Computed values

Calculations on PtCuAl₃ intermetallic [P3m1, No. 156] with PET-OMat-S (machine-learned potential) yield an elastic constant C44 of 58.23 GPa, a Poisson's ratio (Voigt–Reuss–Hill average) of 0.277, a polycrystalline longitudinal sound velocity of 5.385 km s⁻¹, an isotropic aggregate VS of 2.991 km s⁻¹ and a θD^el of 395.8 K. Calculations on defect chalcopyrite mercury gallium telluride [I4̄, No. 82] with PET-OMAD-S (machine-learned potential) yield an elastic constant C44 of 25.37 GPa, a Poisson's ratio (Voigt–Reuss–Hill average) of 0.253, a polycrystalline longitudinal sound velocity of 2.838 km s⁻¹, an isotropic aggregate VS of 1.631 km s⁻¹ and a θD^el of 171.3 K. With DFT-PBEsol, we obtain for HfSiC2 [P-4m2] (-1% biaxial strain in the (001) plane) an elastic constant C44 of 7.26 GPa, a strain-induced change in total energy of 2.391 meV per atom, an average in-plane stress (σxx + σyy)/2 (tensile > 0) of -2.793 GPa and a Poisson's ratio (Voigt–Reuss–Hill average) of 0.424. Calculations on Hf1 S1 Si1 [P4/nmm, No. 129] with DFT-PBEsol yield an elastic constant C44 of 98.48 GPa, a Poisson's ratio (Voigt–Reuss–Hill average) of 0.217, a polycrystalline longitudinal sound velocity of 5.934 km s⁻¹, an isotropic aggregate VS of 3.568 km s⁻¹ and a θD^el of 464.8 K. With PET-OMAD-S (machine-learned potential), we obtain for HfV2NbN4 [P-6m2] an elastic constant C44 of 134.4 GPa, a Poisson's ratio (Voigt–Reuss–Hill average) of 0.274, a polycrystalline longitudinal sound velocity of 7.346 km s⁻¹, an isotropic aggregate VS of 4.099 km s⁻¹ and a θD^el of 638.8 K. Calculations on chalcopyrite silver indium ditelluride with DFT-PBEsol yield an elastic constant C44 of 20.20 GPa, a Poisson's ratio (Voigt–Reuss–Hill average) of 0.353, a polycrystalline longitudinal sound velocity of 3.257 km s⁻¹, an isotropic aggregate VS of 1.552 km s⁻¹ and a θD^el of 162.0 K. As measured, it has a longitudinal speed of sound of 3.12 km/s (at room temperature, by ultrasonic pulse-echo, on a polycrystal), a transverse speed of sound of 1.516 km/s (diamond-like, ceramic, ultrasonic resonance interference) and a Debye temperature of 155.9 K (extrapolated to 0 K). Calculations on Ag2 B1 C2 [I4/mmm, No. 139] with MACE-MPA-0 (machine-learned potential) (remark: doubtful: it relaxed to a cell whose proportions differ from the given one's by over 8%) yield an elastic constant C44 of 13.19 GPa, a Poisson's ratio (Voigt–Reuss–Hill average) of 0.421, a polycrystalline longitudinal sound velocity of 5.015 km s⁻¹, an isotropic aggregate VS of 1.853 km s⁻¹ and a θD^el of 273.3 K. With DFT-PBEsol, we obtain for β-brass (CuZn) [Pm3̄m, No. 221] an elastic constant C44 of 98.64 GPa, an orientationally averaged unscreened plasma frequency of 9.762 eV, a product of resistivity and electron mean free path, averaged over directions of 6.994 10⁻¹⁶ Ω m² and a Poisson's ratio (Voigt–Reuss–Hill average) of 0.375. As measured, it has a C44 of 82.4 GPa (bcc, single crystal, ordered) and a Poisson's ratio of 0.356 (298 K, adiabatic, Hill average of single-crystal elastic constants, ultrasonic). Calculations on Sc2GaAlN4 [R3m] with PET-MAD-S 1.6 (machine-learned potential) yield an elastic constant C44 of 127.4 GPa, a Poisson's ratio (Voigt–Reuss–Hill average) of 0.237, a polycrystalline longitudinal sound velocity of 9.180 km s⁻¹, an isotropic aggregate VS of 5.387 km s⁻¹ and a θD^el of 824.5 K. Calculations on sphalerite zinc telluride (at 1.5 GPa) with DFT-PBEsol yield an elastic constant C44 of 32.86 GPa, a Poisson's ratio (Voigt–Reuss–Hill average) of 0.318, a polycrystalline longitudinal sound velocity of 3.925 km s⁻¹, an isotropic aggregate VS of 2.030 km s⁻¹ and a θD^el of 225.0 K. In the lab, ZnTe (F-43m) at ambient pressure shows a Poisson's ratio of 0.3, a longitudinal speed of sound of 3.8 km/s (298 K) and a Debye temperature of 223.2 K (0 K value from elastic constants). In the lab, ZnTe (cubic, F-43m) at ambient pressure shows a C44 of 30.8 GPa. With DFT-PBEsol, we obtain for tetragonal TlInSe2 [I4/mcm] an elastic constant C44 of 12.92 GPa, a Poisson's ratio (Voigt–Reuss–Hill average) of 0.288, a polycrystalline longitudinal sound velocity of 2.615 km s⁻¹, an isotropic aggregate VS of 1.426 km s⁻¹ and a θD^el of 157.5 K. As measured, it has a C44 of 11.88 GPa (single crystal, ultrasonic pulse-echo overlap). With PET-OMat-S (machine-learned potential), we obtain for TiMo₃ intermetallic [P4/mmm, No. 123] an elastic constant C44 of 31.71 GPa, a Poisson's ratio (Voigt–Reuss–Hill average) of 0.391, a polycrystalline longitudinal sound velocity of 5.576 km s⁻¹, an isotropic aggregate VS of 2.362 km s⁻¹ and a θD^el of 317.4 K. Calculations on magnesium germanium nitride (MgGeN₂) [I4̄2d, No. 122] with PET-OMAD-S (machine-learned potential) yield an elastic constant C44 of 130.1 GPa, a Poisson's ratio (Voigt–Reuss–Hill average) of 0.283, a polycrystalline longitudinal sound velocity of 7.585 km s⁻¹, an isotropic aggregate VS of 4.172 km s⁻¹ and a θD^el of 608.4 K. Calculations on Heusler HfCu₂Al with DFT (LDA) yield an elastic constant C44 of 78.50 GPa, a Poisson's ratio (Voigt–Reuss–Hill average) of 0.340, a polycrystalline longitudinal sound velocity of 4.905 km s⁻¹, an isotropic aggregate VS of 2.417 km s⁻¹ and a θD^el of 334.9 K. Calculations on Hf2TiN3 [I4/mmm] with PET-OMAD-S (machine-learned potential) yield an elastic constant C44 of 119.7 GPa, a Poisson's ratio (Voigt–Reuss–Hill average) of 0.251, a polycrystalline longitudinal sound velocity of 6.420 km s⁻¹, an isotropic aggregate VS of 3.703 km s⁻¹ and a θD^el of 553.8 K. Calculations on calcium carbodiimide (CaCN₂) [R3̄m, No. 166] with SevenNet-l3i5 (machine-learned potential) yield an elastic constant C44 of 12.45 GPa and a Poisson's ratio (Voigt–Reuss–Hill average) of 0.355. With DFT (r2SCAN), we obtain for C1 N1 Nb1 Ru1 [R3m, No. 160] an elastic constant C44 of 34.18 GPa and a Poisson's ratio (Voigt–Reuss–Hill average) of 0.352. With rev-vdW-DF2, we obtain for 2H graphite (carbon) (under biaxial strain of +1.2% in the (0001) plane) an elastic constant C44 of 12.22 GPa, a strain-induced change in total energy of 8.744 meV per atom, an average in-plane stress (σxx + σyy)/2 (tensile > 0) of 14.10 GPa and a Poisson's ratio (Voigt–Reuss–Hill average) of 0.175. Measurements on unstrained C (graphite, P63/mmc) find a C44 of 4 GPa (velocity of sound) and a Poisson's ratio of 0.31 (polycrystal, 298 K, isotropic graphite, extrapolated to zero porosity). Calculations on lanthanum silver antimonide (LaAgSb₂) [P4/nmm, No. 129] (at 4 GPa) with DFT-PBEsol yield an elastic constant C44 of 48.10 GPa, a Poisson's ratio (Voigt–Reuss–Hill average) of 0.295, a polycrystalline longitudinal sound velocity of 4.130 km s⁻¹, an isotropic aggregate VS of 2.226 km s⁻¹ and a θD^el of 255.6 K. In the lab, LaAgSb2 (layered tetragonal Sb-square-net structure, P4/nmm) at ambient pressure shows a Debye temperature of 260 K (single crystal, calorimetric, relaxation calorimetry). With PET-OMAD-S (machine-learned potential), we obtain for molybdenum monoboride (MoB) [I4₁/amd, No. 141] an elastic constant C44 of 184.4 GPa, a Poisson's ratio (Voigt–Reuss–Hill average) of 0.243, a polycrystalline longitudinal sound velocity of 7.696 km s⁻¹, an isotropic aggregate VS of 4.484 km s⁻¹ and a θD^el of 683.6 K. When MoB (phase not stated) is measured, the Debye temperature is 553 K (calorimetric, low-temperature specific heat). With PET-MAD-S 1.6 (machine-learned potential), we obtain for beryllium zinc sulfide (BeZnS₂) [P3m1, No. 156] an elastic constant C44 of 38.82 GPa, a Poisson's ratio (Voigt–Reuss–Hill average) of 0.270, a polycrystalline longitudinal sound velocity of 6.524 km s⁻¹, an isotropic aggregate VS of 3.661 km s⁻¹ and a θD^el of 471.7 K. With DFT-PBEsol, we obtain for CaTl3 [Pm-3m] an elastic constant C44 of 21.46 GPa, a Poisson's ratio (Voigt–Reuss–Hill average) of 0.323, a polycrystalline longitudinal sound velocity of 2.473 km s⁻¹, an isotropic aggregate VS of 1.264 km s⁻¹ and a θD^el of 140.8 K. With PET-OMAD-S (machine-learned potential), we obtain for La2S3 [P-3m1] an elastic constant C44 of 24.87 GPa, a Poisson's ratio (Voigt–Reuss–Hill average) of 0.364, a polycrystalline longitudinal sound velocity of 4.036 km s⁻¹, an isotropic aggregate VS of 1.866 km s⁻¹ and a θD^el of 211.0 K. As measured, La2S3 (γ, Th3P4-defect structure, I-43d) has a Debye temperature of 320 K. Calculations on indium gallium aluminum phosphide (InGaAl₂P₄) [P4̄2m, No. 111] with PET-OMAD-S (machine-learned potential) yield an elastic constant C44 of 49.71 GPa, a Poisson's ratio (Voigt–Reuss–Hill average) of 0.288, a Vickers hardness HV from an empirical formula of 5.737 GPa, a polycrystalline longitudinal sound velocity of 6.045 km s⁻¹, an isotropic aggregate VS of 3.296 km s⁻¹ and a θD^el of 393.6 K. Calculations on Al3 N1 P2 [P3m1, No. 156] with DFT (LDA) yield an elastic constant C44 of 43.86 GPa, a Poisson's ratio (Voigt–Reuss–Hill average) of 0.296, a Vickers hardness HV from an empirical formula of 7.613 GPa, a polycrystalline longitudinal sound velocity of 8.121 km s⁻¹, an isotropic aggregate VS of 4.373 km s⁻¹ and a θD^el of 571.3 K. With PET-OMAD-S (machine-learned potential), we obtain for ZnSiN2 [P3m1] an elastic constant C44 of 74.24 GPa, a Poisson's ratio (Voigt–Reuss–Hill average) of 0.277, a polycrystalline longitudinal sound velocity of 8.007 km s⁻¹, an isotropic aggregate VS of 4.447 km s⁻¹ and a θD^el of 674.2 K. Calculations on Heusler LiIrGa₂ with DFT-PBEsol yield an elastic constant C44 of 88.92 GPa and a Poisson's ratio (Voigt–Reuss–Hill average) of 0.359. With DFT-PBE, we obtain for B2 ZrRu [Pm-3m] an elastic constant C44 of 63.57 GPa, a Poisson's ratio (Voigt–Reuss–Hill average) of 0.309, a polycrystalline longitudinal sound velocity of 5.622 km s⁻¹, an isotropic aggregate VS of 2.953 km s⁻¹ and a θD^el of 379.0 K. Calculations on alpha-germanium(II) telluride [R3m, No. 160] (at 4.5 GPa) with PET-OMAD-S (machine-learned potential) (remark: doubtful) yield an elastic constant C44 of 67.07 GPa, a Poisson's ratio (Voigt–Reuss–Hill average) of 0.304, a polycrystalline longitudinal sound velocity of 4.169 km s⁻¹, an isotropic aggregate VS of 2.210 km s⁻¹ and a θD^el of 255.5 K. As measured, GeTe (R3m) at ambient pressure has a Poisson's ratio of 0.27 (resonant ultrasound spectroscopy at room temperature). As measured, GeTe (rhombohedral, R3m) at ambient pressure has a longitudinal speed of sound of 3.384 km/s (ceramic, 300 K, ultrasonic flaw detector) and a transverse speed of sound of 1.959 km/s (ceramic, 300 K, ultrasonic flaw detector). As measured, GeTe (trigonal, distorted NaCl, R3m) at ambient pressure has a Debye temperature of 205 K (calorimetric, three-dimensional Debye fit, 50 K to room temperature). With PET-OMAD-S (machine-learned potential), we obtain for LiPt5 [P6/mmm] an elastic constant C44 of 82.35 GPa, a Poisson's ratio (Voigt–Reuss–Hill average) of 0.306, a polycrystalline longitudinal sound velocity of 4.378 km s⁻¹, an isotropic aggregate VS of 2.312 km s⁻¹ and a θD^el of 298.4 K. With DFT-PBEsol, we obtain for W3Ni [Pm-3m] an elastic constant C44 of 163.6 GPa, an orientationally averaged unscreened plasma frequency of 6.999 eV, a product of resistivity and electron mean free path, averaged over directions of 6.318 10⁻¹⁶ Ω m², a Poisson's ratio (Voigt–Reuss–Hill average) of 0.359, a polycrystalline longitudinal sound velocity of 4.866 km s⁻¹ and an isotropic aggregate VS of 2.279 km s⁻¹. Calculations on Al2 N1 P1 [R3m, No. 160] with PET-MAD-S 1.6+D3(BJ) (machine-learned potential) yield an elastic constant C44 of 61.13 GPa, a Poisson's ratio (Voigt–Reuss–Hill average) of 0.269, a Vickers hardness HV from an empirical formula of 10.25 GPa, a polycrystalline longitudinal sound velocity of 8.774 km s⁻¹, an isotropic aggregate VS of 4.930 km s⁻¹ and a θD^el of 666.5 K.